Q: What does PW91 give for TaNbW2 (F-43m)?
A: The cell volume per atom is 17 Å3/atom.

Q: What does MACE-MPA-0 (machine-learned potential) give for Mg (Im-3m)?
A: The cell volume per atom is 23 Å3/atom.
As measured, Mg (P63/mmc) has a volume of 23.24 Å³/atom (diffraction).

Q: What does PBE give for CuAu-ordered Ga₀.₅Al₀.₅N (+2% biaxial strain parallel to (001))?
A: The calculated band-gap energy is 2.6 eV.

Task: estimate the PBE+D3(BJ) result for ordered InSe₀.₅S₀.₅ (P6̄m2).
Answer: shear modulus (VRH average) 15.60 GPa, polycrystalline Young's modulus (Hill) 39.64 GPa, second-order elastic constant C11 68.49 GPa, second-order elastic constant C12 23.82 GPa and second-order elastic constant C13 13.85 GPa

Task: estimate the WC result for cubic BaTiO₃ (under +1.8% shear between [001] and [110]) (remark: doubtful: the result may have an error that comes from the set-up or the analysis).
Answer: effective mass of electrons 0.57 m_0
Measurements on BaTiO3 (P4mm) find an electron mass of 6.5 m_e (n-type).

Q: What does GFN1-xTB (tight binding) give for Al1 B5 N6 (Amm2) (remark: doubtful: it relaxed to a cell whose proportions differ from the given one's by over 8%)?
A: The cell volume per atom is 11 Å3/atom.

Task: estimate the PBEsol result for a nanosheet of Cu1 Ni1 O4 (+2% in-plane biaxial strain).
Answer: nearest-neighbor distance averaged over all atoms 1.864 angstrom, thickness t measured between outermost atomic centres 1.920 angstrom, smallest first-neighbour distance of nickel 1.851 angstrom and d_max from Ni to its first coordination shell 1.867 angstrom

Q: What does WC give for B2 CoAl (Pm3̄m) (+2% biaxial strain parallel to (001))?
A: The DOS within ~0.2 eV of E_F is 0.483 states/eV per atom and the mean carrier speed at the Fermi energy is 2.693 10⁵ m/s.

Q: What does optB86b-vdW give for L12 ScAl3 (Pm-3m)?
A: The cell volume per atom is 17 Å3/atom.

Task: estimate the PBE result for Cu.
Answer: cell volume per atom 12 Å3/atom
In the lab, Cu (Fm-3m) shows a volume of 11.81 Å³/atom (diffraction).

Task: estimate the PBE+U result for Au1 Cr1 Na4 O5 (Cmcm).
Answer: enthalpy of formation -1.6 eV atom⁻¹

Q: What does PBE give for Ni3 Ru1 Si4 (Pm) (+0.5% biaxial strain parallel to (001))?
A: The DOS within ~0.2 eV of E_F is 0.234 states/eV per atom, the E(ε) − E(0) is 0.610 meV per atom and the mean biaxial stress (tension positive) is 1.508 GPa.

Q: What does PBEsol give for chalcopyrite AgInTe₂?
A: The calculated band-gap energy is 0.0 eV.
Measurements on it find a band gap of 0.96 eV (chalcopyrite).

Q: What does PBE give for In2Sc3Al3N8 (Pm) (on the lattice of In2Ga3Al3N8)?
A: The effective mass of electrons is 0.35 m_0.

Q: What does PBE give for ordered Ba₀.₅Ca₀.₅F₂ (R3̄m) (+0.75% biaxial strain parallel to (112̄0))?
A: The E(ε) − E(0) is 0.535 meV per atom and the mean biaxial stress (tension positive) is 0.644 GPa.

Task: estimate the PBE result for Fe2Pt3Ni3 (Cmmm) (+1.5% uniaxial strain along [010]).
Answer: cell volume per atom 13 Å3/atom

Q: What does PBE give for ordered NbAs₀.₅P₀.₅ (Cm) ([100] axis strained uniaxially by +1.6%)?
A: The d_max from Nb to its first coordination shell is 2.656 angstrom and the average strain perpendicular to the loading direction is -0.418 %.

Q: What does MACE-MPA-0 (machine-learned potential) give for Ge1 S1 Se1 (I2₁2₁2₁)?
A: The wavenumber of the lowest-lying optical phonon at the Brillouin zone centre (negative if imaginary) is 42.52 cm⁻¹.

Task: estimate the r2SCAN result for LiI (Fm-3m).
Answer: density 4.136 g/cm^3
Measurements on it find a density of 4.1 g/cm³.

Q: What does PBE give for Mg1 Mn5 S3 Se3 (P3m1) (+1.5% biaxial strain parallel to (101̄0))?
A: The cell parameter along the c axis is 20.23 angstrom, the density is 3.551 g/cm^3, the nearest-neighbor distance averaged over all atoms is 2.489 angstrom, the smallest first-neighbour distance of manganese is 2.424 angstrom, the d_max from Mn to its first coordination shell is 2.598 angstrom and the strain perpendicular to the (101̄0) plane is -1.726 %.

Task: estimate the PBEsol result for Hf3VO8 (C2/m) (+1% uniaxial strain along [010]).
Answer: d_max from Hf to its first coordination shell 2.109 angstrom and average strain perpendicular to the loading direction -0.343 %

Task: estimate the PET-OMat-S (machine-learned potential) result for VRuSi (F-43m) (remark: without LO-TO splitting).
Answer: highest phonon wavenumber at q = 0 (without LO–TO splitting) 274 cm⁻¹

Task: estimate the PBEsol+D3 result for Be1 S4 Zn3 (P3m1) (-1% biaxial strain parallel to (112̄0)).
Answer: hole effective mass (harmonic mean over directions) 0.514 m_0

Task: estimate the PET-OMat-S (machine-learned potential) result for Cr3 Ga1 (Pm3̄n).
Answer: cell volume per atom 12 Å3/atom
In experiments on it, the volume is 12.58 Å³/atom (diffraction).